IrAl3 intermetallic (#194) by DFT (PBE) → density 7.28 g/cm³, energy above competing phases 5 meV/atom, cohesive energy 5.06 eV/atom, states at Fermi level 0.25 per eV per atom
CuSe2S7 (C2) by DFT (PBE) → density 1.97 g/cm³, energy above competing phases 60 meV/atom, cohesive energy 3.00 eV/atom
Rb3Mn2CAs2 (I4/mmm) by DFT (r2SCAN) → largest atomic moment 4.11 μB, magnetisation 0.00 T, lead of parallel spins over the best other order -366 meV per magnetic atom
Th2RhAuPb2 intermetallic (#186) by DFT (r2SCAN) → magnetic moment 0.0 μB/atom
BaHgSn intermetallic (#194) by DFT (r2SCAN) → magnetic moment 0.0 μB/atom
Ag2BaO4 (silver barium oxide) (#88) by DFT (PBE) → formation energy -0.9 eV/atom
Co2OCl2 (Fddd) by r2SCAN+U → lead of parallel spins over the best other order -49 meV per magnetic atom
TmPd6Sb (thulium palladium antimonide) (#225) by DFT (r2SCAN) → density 11.78 g/cm³, energy above competing phases 26 meV/atom, states at Fermi level 0.30 per eV per atom
Na5Pd6Pb3 intermetallic (#8) by DFT (r2SCAN) → magnetic moment 0.0 μB/atom
Pr2Mo2Si4C (Cmmm) by DFT (PBE) (remark: 4f moments left out) → magnetic moment 0.0 μB/atom
MgMn2SeF4 (#115) by r2SCAN+U → spin polarisation of a current along its best direction 0.0 %, largest altermagnetic splitting 0.00 eV, mean altermagnetic splitting 0.000 eV, lead of the best altermagnetic order over the best other -14.0 meV per magnetic atom
ordered Rb0.5Na0.5MnP (#129) by r2SCAN+rVV10 → density 3.65 g/cm³, energy above competing phases 7 meV/atom, cohesive energy 3.34 eV/atom
SrTaCrB6 (strontium tantalum chromium boride) (#44) by DFT (r2SCAN) → magnetic moment 0.0 μB/atom
Cs2SrTl4Bi2 intermetallic (#139) by DFT (PBE) → density 6.77 g/cm³, energy above competing phases 45 meV/atom, cohesive energy 2.09 eV/atom
NaCaAs (sodium calcium arsenide) (#129) by DFT (PBE) → density 2.50 g/cm³, energy above competing phases 104 meV/atom, cohesive energy 2.75 eV/atom
K3InP2 (potassium indium phosphide) (#72) by DFT (r2SCAN) → volume 32 Å³/atom
Li2Al2SeSCl4 (#13) by r2SCAN+rVV10 → computed band gap 4.8 eV
Cs2GeBr4 (#139) by HSEsol → formation energy -1.4 eV/atom
LiCaSb (lithium calcium antimonide) (#62) by r2SCAN+rVV10 → density 3.85 g/cm³, energy above competing phases -99 meV/atom, cohesive energy 3.32 eV/atom
HfN (P63/mmc) by DFT (r2SCAN) → shear modulus 190 GPa, Young's modulus 464 GPa [lab value: HfN (Fm-3m): Young's modulus 420 GPa (ceramic, 298 K, 5% porosity); HfN (cubic, Fm-3m): shear modulus 202 GPa]
NaZnAs (sodium zinc arsenide) (#129) by DFT (r2SCAN) → volume 20 Å³/atom
FeCr2TiO6 (R3) by DFT (r2SCAN) → shear modulus 91 GPa, Young's modulus 239 GPa
RbInTe2 (rubidium indium telluride) (#140) by HSEsol → computed band gap 1.8 eV
Ba3MoB2O9 (Cm) by DFT (r2SCAN) → magnetic moment 0.0 μB/atom
beta-K2SO4-type Ba2SiO4 by DFT (r2SCAN) → density 5.44 g/cm³, energy above competing phases -76 meV/atom, cohesive energy 6.14 eV/atom [lab value: density 5.48 g/cm³ (Eu2+-activated phosphor)]
Cs3NiO2(O2)2 (#15) by r2SCAN+U (remark: the magnetic order is undecided) → magnetic moment 0.2 μB/atom
Cs2NaAlF6 (cesium sodium aluminum fluoride) (#225) by hybrid DFT (HSE06) → computed band gap 9.4 eV
Mn5Co3Sb4 (manganese cobalt antimonide) (#111) by DFT (r2SCAN) → largest atomic moment 3.90 μB, magnetisation 0.00 T, size of the spin polarisation at Fermi level 0.0 %, lead of parallel spins over the best other order -47 meV per magnetic atom
Li4PdN2 (lithium palladium nitride) (#71) by DFT (r2SCAN) → volume 13 Å³/atom
NiCr2O4 (nickel chromium oxide) (#74) by DFT (r2SCAN) → largest atomic moment 2.38 μB, magnetisation 0.16 T, lead of parallel spins over the best other order -87.9 meV per magnetic atom [lab value: NiCr2O4 (Fddd): ordered moment 1.83 μB (for Ni, 2 K, neutron powder diffraction); NiCr2O4 (spinel): saturation moment per atom 0.0471 μB (4.2 K, at 10 kOe)]
Ba3MnFe2O9 (barium manganese iron oxide) (#186) by hybrid DFT (HSE06) → volume 13 Å³/atom
NaTa2BS2 (#166), non-spin-polarized by DFT (r2SCAN) → density 7.99 g/cm³, cohesive energy 6.01 eV/atom, states at Fermi level 0.25 per eV per atom